First-principles data

revTPSS run on α-quartz-type GaAsO₄ (P3₁21) finished: stiffness matrix element C33 = 83.1 GPa, stiffness matrix element C44 = 25.8 GPa, stiffness matrix element C66 = 15.5 GPa [experiment: C33 = 103.5 GPa (single crystal, Brillouin spectroscopy), C44 = 30.7 GPa (single crystal, Brillouin spectroscopy), C66 = 19.12 GPa (single crystal, Brillouin spectroscopy)]